First-principles data

At the GGA-PBE level, LuMg2 in Fd-3m shows a computed band gap of 0.0 eV.
Experimentally, Al2GaN3 (alloy, P63mc) has a band gap of 4.87 eV (film, optical transmittance and reflectance). At the HSEsol level, Al₂GaN₃ in P3m1 shows a computed band gap of 4.4 eV.
According to HSE06 hybrid DFT, GaTaAs₂Br₂ in Pm (P = 0.5 GPa) has a computed band gap of 0.7 eV.
Measurements on NaNbO3 (orthorhombic perovskite, Pbcm) find a band gap of 3.45 eV. At the HSE06@PBE level, tetragonal NaNbO₃ in P4/mbm shows a computed band gap of 3.5 eV.